RhAl3 [P-6m2], (11-20) surface, 5.8 Å film | PBEsol | average nearest-neighbor distance 2.508 Å | distance between the top and bottom atomic planes of the slab 4.278 Å | shortest interatomic contact 2.423 Å
trigonal selenium | HSE06@PBE | calculated largest eigenvalue gap in the neighborhood of the Fermi level 1.058 eV | calculated energy gap between occupied and unoccupied states 1.058 eV; vs measured: band gap = 1.8 eV (grey (trigonal))
GaCrS$_2$Br$_2$ [Pmm2], two-dimensional crystal, 1L nanosheet | PBE | maximum atom-resolved spin moment 3.210 Bohr magnetons
AlFeCo$_2$(110) surface [Fm$\bar{3}$m], t$_{film}$ = 8.0 Å | PBEsol | average nearest-neighbor distance 2.377 Å | distance between the top and bottom atomic planes of the slab 6.216 Å | shortest interatomic contact 2.350 Å
sphalerite (zinc sulphide), neutral sulfur on the zinc site, 32-atom host supercell, Zn-rich regime | PET-MAD-S 1.6 (machine-learned potential) | defect formation enthalpy ΔH$_f$ 6.72 eV
γ-molybdenum monocarbide(11$\bar{2}$0) surface [P$\bar{6}$m2], t$_{film}$ = 7.2 Å | PBEsol | average nearest-neighbor distance 2.100 Å | distance between the top and bottom atomic planes of the slab 5.597 Å | shortest interatomic contact 2.018 Å
AlSc$_3$YN$_5$ [Imm2], substitutional carbon on the nitrogen site (site 2 of 5), 10% C doping | AM05 | calculated energy gap between occupied and unoccupied states 0.000 eV
ordered In$_{0.4}$Al$_{0.6}$As [Cm], neutral arsenic monovacancy (site 4 of 5), 30 atoms per supercell | PBE (remark: doubtful) | total spin magnetic moment of the cell 0.000 Bohr magnetons | maximum atom-resolved spin moment 0.000 Bohr magnetons
NbHfCN(11$\bar{2}$0) surface [P3m1], t$_{film}$ = 4.6 Å | PBE (remark: doubtful: it includes the strain energy of another functional's geometry) | γ$_{surf}$ 3.08 J/m2
titanium trialuminide [C2/m], substitutional tantalum on the titanium site, sublattice concentration 1/8 | r2SCAN (remark: doubtful: it includes the strain energy of another functional's geometry) | substitutional energy 0.59 eV
ilmenite-type MgSnO3 [R-3], (11-20) surface, 10.5 Å film | r²SCAN+D3(BJ) | electron affinity χ 5.11 eV
SiAl$_2$(10$\bar{1}$0) surface [P$\bar{3}$m1], t$_{film}$ = 17.2 Å | MACE-MPA-0 (machine-learned potential) | γ$_{surf}$ 0.75 J/m2
PtRuMn$_2$P$_2$(100) surface [Pmn2$_1$], t$_{film}$ = 7.3 Å | r2SCAN (remark: doubtful: it includes the strain energy of another functional's geometry) | γ$_{surf}$ 1.42 J/m2
ZrHf$_2$Se$_6$ [R$\bar{3}$], neutral zirconium interstitial, 36 atoms per supercell, pure elements as reference | optB86b-vdW (remark: doubtful: it includes the strain energy of another functional's geometry) | defect formation enthalpy ΔH$_f$ -1.29 eV
MoVS$_2$Se$_2$ [P$\bar{6}$m2], neutral molybdenum monovacancy, 24 atoms per supercell, pure elements as reference | PET-OMat-S (machine-learned potential) (remark: doubtful: it includes the strain energy of another functional's geometry) | defect formation enthalpy ΔH$_f$ 6.29 eV
Ga$_5$AlN$_6$(10$\bar{1}$0) surface [P31m], t$_{film}$ = 4.8 Å | HSE06@PBE | electron affinity χ 3.91 eV
Ru$_9$Nb$_2$Ta(0001) surface [P$\bar{3}$m1], t$_{film}$ = 6.7 Å | PBEsol | calculated band gap 0.00 eV
Ge$_5$Si$_2$C(11$\bar{2}$0) surface [P3m1], t$_{film}$ = 7.5 Å | LDA | average nearest-neighbor distance 2.189 Å | distance between the top and bottom atomic planes of the slab 6.621 Å | shortest interatomic contact 1.780 Å
MoZrS$_4$ [Pmmn], substitutional lutetium on the zirconium site, sublattice concentration 1/4 | PBE+D3(BJ) (remark: doubtful) | substitutional energy 0.68 eV
ordered AgI$_{0.75}$Br$_{0.25}$ [Pm$\bar{3}$m] | PBEsol | VRH shear modulus G 13.46 GPa | Young's modulus E in the Hill approximation 36.95 GPa | largest normal-mode wavenumber at the simulation cell's Brillouin-zone center 116.5 1/cm | AgBr–AgI mixing energy (Fm$\bar{3}$m endmembers as reference) 4.335 meV/atom | polycrystalline Poisson's ratio ν (Hill average) 0.373 | longitudinal sound speed in the polycrystalline material 3.045 km/s
zirconium silicate(100) surface [I$\bar{4}$m2], t$_{film}$ = 7.4 Å | RPBE (remark: doubtful: it includes the strain energy of another functional's geometry) | γ$_{surf}$ 0.40 J/m2
AlGaO$_3$ [Cm], substitutional germanium on the aluminum site (4-fold site), 25% Ge doping | PBE | cell parameter a 12.30 Å | cell parameter along the b axis 3.025 Å | c 5.937 Å | avg. dopant–NN distance (4 neighbors) 1.915 Å | per-atom volume change ΔV/V$_0$ 3.529 %
Ga3AlN4 [P-43m], Pb substituting for Al, 1 in 4 | r²SCAN+D3(BJ) | calculated largest eigenvalue gap in the neighborhood of the Fermi level 1.517 eV | calculated energy gap between occupied and unoccupied states 0.000 eV; vs measured: Ga3AlN4 (alloy, P63mc): band gap = 3.95 eV (film, 106 nm, 300 K, spectroscopic ellipsometry)
GeSiO4 [C2221], neutral O vacancy (site 1 of 2), 24-atom cell | HSE06@PBE | calculated largest eigenvalue gap in the neighborhood of the Fermi level 5.995 eV | calculated energy gap between occupied and unoccupied states 5.995 eV